DFT results

Within LDA, NiCoAl4 (P3m1, trigonal) (remark: doubtful) is found to have a density of states N(E) averaged over approximately EF ± 0.2 eV of 0.496 states/eV per atom.
PtZrSe3Te (Pm, monoclinic) was studied in rev-vdW-DF2, where its density of states N(E) averaged over approximately EF ± 0.2 eV equals 0.220 states/eV per atom.
Within MS-B86bl, Cr2N (P4_2/mnm, tetragonal) is found to have a density of states N(E) averaged over approximately EF ± 0.2 eV of 1.122 states/eV per atom and an E − E(P-31m) of 69.29 meV/atom.
Ni5S (P-1) (on the lattice of Pd5S) was studied in WC (remark: doubtful: the cells may differ in a second way, such as a distortion that only some of them made, so their differences needn't come from the stated change), where its density of states N(E) averaged over approximately EF ± 0.2 eV equals 1.870 states/eV per atom, its degree of spin polarisation around EF equals -54.86 % and its maximum site-projected spin moment equals 0.553 Bohr magnetons.
Within PBEsol+SOC, ordered MnGe0.5Sn0.5 (P4/mmm, tetragonal) (in the unit cell of Mn2GeAl) is found to have a density of states N(E) averaged over approximately EF ± 0.2 eV of 0.885 states/eV per atom, a maximum site-projected spin moment of 0.745 Bohr magnetons and a largest magnitude of the atomic orbital moment μL of 0.018 Bohr magnetons.
Within WC, CoIr3 (Pm-3m) (+1.2% biaxial strain in the (001) plane) is found to have a density of states N(E) averaged over approximately EF ± 0.2 eV of 1.461 states/eV per atom and an average band velocity magnitude at EF of 3.931 10⁵ m/s.
Within r2SCAN, Zr6Ge2N (P-31m, trigonal) (ε_biax = +2% in the (11-20) plane, all other strains zero) is found to have a density of states N(E) averaged over approximately EF ± 0.2 eV of 0.818 states/eV per atom, an E_strain of 11.98 meV/atom and a mean in-plane stress (negative in compression) of 4.444 GPa.
RuCo2Ni (Cm, monoclinic) was studied in PBEsol, where its density of states N(E) averaged over approximately EF ± 0.2 eV equals 1.465 states/eV per atom, its average band velocity magnitude at EF equals 2.413 10⁵ m/s, its degree of spin polarisation around EF equals -7.19 % and its maximum site-projected spin moment equals 1.275 Bohr magnetons.
CoNi (P-3m1, trigonal) was studied in PBEsol+SOC, where its density of states N(E) averaged over approximately EF ± 0.2 eV equals 1.033 states/eV per atom, its maximum site-projected spin moment equals 1.630 Bohr magnetons and its largest magnitude of the atomic orbital moment μL equals 0.069 Bohr magnetons. In experiments on CoNi (alloy, Fm-3m), the ordered moment is 1.8 μB (for Co, neutron diffuse scattering).
W2PdPtNi2 (P4mm, tetragonal) was studied in PBEsol, where its density of states N(E) averaged over approximately EF ± 0.2 eV equals 0.865 states/eV per atom, its Hill-averaged shear modulus GH equals 101.0 GPa, its polycrystalline Young's modulus (Hill) equals 269.7 GPa, its elastic modulus C11 equals 467.5 GPa, its elastic modulus C12 equals 144.9 GPa and its elastic modulus C13 equals 219.1 GPa.
Within PBEsol, Pb3SiO (Pm-3m, cubic) is found to have a density of states N(E) averaged over approximately EF ± 0.2 eV of 0.223 states/eV per atom.
Zr3Fe2Cu (Cmmm, orthorhombic) (+1% biaxial strain parallel to (001)) was studied in BEEF-vdW, where its density of states N(E) averaged over approximately EF ± 0.2 eV equals 0.684 states/eV per atom.
Mn2PtPdNi2 (P4/mmm, tetragonal) (under 4 GPa pressure) was studied in MGGAC, where its density of states N(E) averaged over approximately EF ± 0.2 eV equals 0.491 states/eV per atom, its degree of spin polarisation around EF equals -39.00 % and its maximum site-projected spin moment equals 3.891 Bohr magnetons.
Within r2SCAN, WAl8 (I4/mmm, tetragonal) is found to have a density of states N(E) averaged over approximately EF ± 0.2 eV of 0.461 states/eV per atom.
Within HSE06, Au5Pd (P4/mmm, tetragonal) is found to have a density of states N(E) averaged over approximately EF ± 0.2 eV of 0.230 states/eV per atom.
HgZr2Mo (P4/mmm, tetragonal) (in the unit cell of MgZr2Mo) was studied in TM, where its density of states N(E) averaged over approximately EF ± 0.2 eV equals 0.830 states/eV per atom and its average band velocity magnitude at EF equals 3.651 10⁵ m/s.
Within PBEsol, Mn2RhN (P-6m2) is found to have a density of states N(E) averaged over approximately EF ± 0.2 eV of 1.148 states/eV per atom and an average band velocity magnitude at EF of 2.759 10⁵ m/s.
Cu2GaMnSe4 (I-42m, tetragonal) was studied in r2SCAN, where its density of states N(E) averaged over approximately EF ± 0.2 eV equals 0.372 states/eV per atom, its degree of spin polarisation around EF equals 89.85 % and its maximum site-projected spin moment equals 4.226 Bohr magnetons.
VHf2SeS5 (Cm, monoclinic) was studied in TM, where its density of states N(E) averaged over approximately EF ± 0.2 eV equals 0.349 states/eV per atom, its degree of spin polarisation around EF equals 92.29 % and its maximum site-projected spin moment equals 1.170 Bohr magnetons.
BaAl2SnO6 (P4/mmm) was studied in r2SCAN, where its density of states N(E) averaged over approximately EF ± 0.2 eV equals 0.133 states/eV per atom.
WMoRuNi (Pmm2, orthorhombic) (ε_[010] = +1.6%, uniaxial) was studied in rSCAN, where its density of states N(E) averaged over approximately EF ± 0.2 eV equals 0.944 states/eV per atom and its average band velocity magnitude at EF equals 3.595 10⁵ m/s.
TaGeW2Si2 (Amm2, orthorhombic) (under 20 GPa pressure) was studied in TM, where its density of states N(E) averaged over approximately EF ± 0.2 eV equals 0.535 states/eV per atom.
Within PBEsol, SnMnS3 (P2_1/m, monoclinic) (in the unit cell of CoMnS3) is found to have a density of states N(E) averaged over approximately EF ± 0.2 eV of 0.433 states/eV per atom, a degree of spin polarisation around EF of -21.63 % and a maximum site-projected spin moment of 0.399 Bohr magnetons.
Within PBEsol+D3, Hg2Cu2S3Te (Cm, monoclinic) is found to have a density of states N(E) averaged over approximately EF ± 0.2 eV of 0.542 states/eV per atom.